Benchmark for K2CuVSe4 (Fddd)

### Volume
| source | value | notes |
|---|---|---|
| PBE | 28.69 Å³/atom | calculated |
| r2SCAN+rVV10 | 26.7 Å³/atom | calculated |
| r²SCAN | 27.71 Å³/atom | calculated |
| PBEsol | 26.41 Å³/atom | calculated |
| PET-OMat-S (machine-learned potential) | 28.49 Å³/atom | calculated |
| lab | 27.39 Å³/atom | 293 K, diffraction |